DFT results

crystal  space group  case  functional  remark  result  expt.
GaAlPAs  R3m, No. 160  uniaxial ε_[0001] = -3%, ε_⊥ = 0  PET-MAD-S 1.6+D3(BJ) (machine-learned potential)  -  strain energy 9.444 meV/atom; axial stress under uniaxial loading (tensile positive) -4.871 GPa  -
Mg2GeSi  Amm2, No. 38  -  PET-OMat-S (machine-learned potential)  -  heat of formation 0.0 eV/atom  -
SrSn2S3  I4/mmm, No. 139  -  HSE06  -  reflectance (589 nm) 42.95 %; refractive index n (λ = 589 nm) 4.611; extinction coefficient κ (λ = 589 nm) 0.918; refractive index n (λ = 193 nm) 1.521; extinction coefficient κ (λ = 193 nm) 1.605  -
AuCuInGaTe4  I-4, No. 82  -  PET-OMAD-S (machine-learned potential)  -  C44 24.45 GPa; ν_H 0.342; longitudinal wave speed c_L in a polycrystal 3.337 km/s; polycrystalline shear wave velocity 1.637 km/s; Debye temperature from elastic constants 176.7 K  -
SrIn2O4  Pnma, No. 62  (010) biaxial strain, ε = -3%  r2SCAN  -  static dielectric constant κ 12  unstrained SrIn2O4 (Pnma): static permittivity = 12.3 (polycrystal, 96.5% dense, microwave dielectric measurement)
AgCuAl2Te4  I-4, No. 82  (100)-plane biaxial strain: +3%, cell clamped out of plane  HSE06  -  calculated smallest valence-to-conduction band gap at the same k-point 1.791 eV  -
MoS3  P4/ncc, No. 130  -  r²SCAN+D3(BJ)  -  heat of formation -0.5 eV/atom  MoS3 (phase not stated): formation enthalpy = -61.2 kcal/mol, or -0.663 eV/atom (298 K)
Hf4N  Cmmm, No. 65  -  r2SCAN  -  minimum optical phonon frequency ω_min at the Γ point (imaginary modes negative) 24.67 1/cm  -
NiAs-type SnCu  -  (10-10) biaxial strain, ε = +1.2%  PBEsol  -  minimum optical phonon frequency ω_min at the Γ point (imaginary modes negative) 112.0 1/cm  -
InAlBi2  Pmmn  on the lattice of InAlSb2  LDA  -  electronic density of states near the Fermi level (within about 0.2 eV) 0.384 states/eV per atom  -
Sr4Te3  R-3m, No. 166  -  r2SCAN  without LO-TO splitting  maximum zone-center phonon frequency (no LO-TO splitting) 151 1/cm  -
Hf4Fe  I4/m, No. 87  6 GPa  HSE06  -  magnetic moment 0.0 μB per atom  -